formula, space group, system, functional, remark, result, observed
NaBe4As3, P4/mmm, -, PET-MAD-S 1.6 (machine-learned potential), without LO-TO splitting, highest Γ-point phonon frequency 547 1/cm, -
β-SeO2, Pmc21, -, SCAN+rVV10, -, V/N 13.9 Å3/atom, "SeO2 (P42/mbc): volume 14.75 Å³/atom (286 K, diffraction)"
GaAlB3N5, R3m, +0.75% (0001) biaxial strain, GGA-PBEsol, -, lowest Γ-point phonon frequency excluding acoustic modes (imaginary reported as negative) 125.5 1/cm; ε_∞ (isotropic average) 5.101; mean long-wavelength refractive index 2.259; birefringence Δn (n_e − n_o) 0.001, -
TiPt6Pd, P4/mmm, -, GGA-PBEsol, -, V/N 14.8 Å3/atom, -
Sc4ZnCd3Sn4, Imm2, -, r²SCAN, doubtful: it relaxed to a cell whose proportions differ from the given one's by over 8%, V/N 22.1 Å3/atom, -
La2CrMoO8, C2, [001] axis strained uniaxially by +3%, HSE06, -, maximum atom-resolved spin moment 1.663 μB, -
CaAgCuSi2, I-4m2, under an applied pressure of 6 GPa, r²SCAN, without LO-TO splitting, highest Γ-point phonon frequency 479 1/cm, -
La2PdGa, Amm2, -, OFR2, doubtful: it relaxed to a cell whose proportions differ from the given one's by over 8%, formation enthalpy -0.69 eV per atom, -
Zr2TiAg, P4/mmm, cell parameters taken from Zr2TiCu, r²SCAN, without LO-TO splitting, highest Γ-point phonon frequency 283 1/cm, -
Pt3TeS3Se2, P3m1, -, rVV10, -, V/N 20.9 Å3/atom, -
NbHfS4, P-6m2, -, rVV10, -, compression modulus 47 GPa, -
CoPtAl5, Cm, -, GGA-PBEsol, -, compression modulus 126 GPa, -